Computed values

tetragonal molybdenum palladium nickel germanide (MoPdNi2Ge2) (space group P4mm, no. 99), uniaxial [001] strain of -0.5% by HSE06 → cell volume per atom 13.4 Å³ per atom
Mg2Cd4S3Se3 (space group Cm) by HISS → cell volume per atom 20.6 Å³ per atom
orthorhombic mercury zinc telluride (Hg3ZnTe4) (space group Amm2, no. 38), at 4 GPa by LDA → cell volume per atom 30.0 Å³ per atom
LaAl2C2 (space group P-3m1) by r2SCAN+D3(BJ) → cell volume per atom 13.9 Å³ per atom
rhombohedral gold indium palladium antimonide (AuIn2Pd2Sb) (space group R-3m, no. 166) by PET-OMAD-S (machine-learned potential) → cell volume per atom 20.0 Å³ per atom
FeSi2 (space group P4/mmm) by HSE06 → cell volume per atom 12.0 Å³ per atom [experiment: volume = 12.88 Å³/atom (diffraction)]
trigonal Hf2ZrSeTe5 (space group P3m1, no. 156), at 6 GPa by rVV10 → cell volume per atom 26.6 Å³ per atom
orthorhombic cesium gold phosphide (Cs2AuP) (space group Cmcm, no. 63) by LDA → cell volume per atom 31.2 Å³ per atom
cubic mercury lead selenide (Hg3PbSe4) (space group P-43m, no. 215) by r2SCAN → cell volume per atom 32.0 Å³ per atom
tetragonal intermetallic MgAu2Al (space group P4/mmm, no. 123) by MACE-MPA-0 (machine-learned potential) → cell volume per atom 17.0 Å³ per atom
trigonal intermetallic MgLaAu2Zn2 (space group P-3m1, no. 164) by HSE06 → cell volume per atom 20.8 Å³ per atom
EuBi2O4I (space group P4/mmm) by r2SCAN → cell volume per atom 18.9 Å³ per atom [experiment: volume = 18.52 Å³/atom (diffraction)]
RbAg2H2F (space group I4/mmm) by r2SCAN → cell volume per atom 16.9 Å³ per atom
hexagonal titanium monoxide (space group P-62m, no. 189), ε_biax = -2.4% in the (10-10) plane by GFN1-xTB (tight binding) → cell volume per atom 9.8 Å³ per atom [experiment: unstrained TiO (Fm-3m): volume = 9.11 Å³/atom (diffraction)]
tetragonal intermetallic MoAuZn (space group P4mm, no. 99) by PET-OMAD-S (machine-learned potential) → cell volume per atom 15.1 Å³ per atom
hexagonal calcium sulphide (space group P63/mmc, no. 194), uniaxial [11-20] strain of +0.5% by MACE-MPA-0 (machine-learned potential) → cell volume per atom 23.8 Å³ per atom [experiment: unstrained CaS (Fm-3m): volume = 23.03 Å³/atom (diffraction)]
orthorhombic intermetallic V6Mo3TiCr2 (space group Immm, no. 71) by r2SCAN → cell volume per atom 13.7 Å³ per atom
orthorhombic BeCdSeTe (space group Pmm2, no. 25), uniaxial [001] strain of +0.5% by PBEsol → cell volume per atom 24.9 Å³ per atom
tetragonal GeSi9 (space group I-4, no. 82) by WC → cell volume per atom 20.6 Å³ per atom
cubic intermetallic IrSn2 (space group Fm-3m, no. 225) by optB86b-vdW → cell volume per atom 21.7 Å³ per atom [experiment: volume = 21.22 Å³/atom (diffraction)]
ε-tantalum mononitride (space group P-62m, no. 189), at 8 GPa by r2SCAN+SOC → cell volume per atom 11.1 Å³ per atom [experiment: TaN (P-62m) at ambient pressure: volume = 11.34 Å³/atom (diffraction)]
orthorhombic rubidium thallium copper iodide (RbTlCu2I4) (space group I222, no. 23) by SevenNet-0 (machine-learned potential) → cell volume per atom 44.3 Å³ per atom
monoclinic intermetallic Zn2GaAl (space group C2/m, no. 12), at 4 GPa by MACE-MPA-0 (machine-learned potential) → cell volume per atom 15.6 Å³ per atom
tetragonal lithium barium nitride (Li4BaN2) (space group I41/amd, no. 141) by PBEsol → cell volume per atom 14.5 Å³ per atom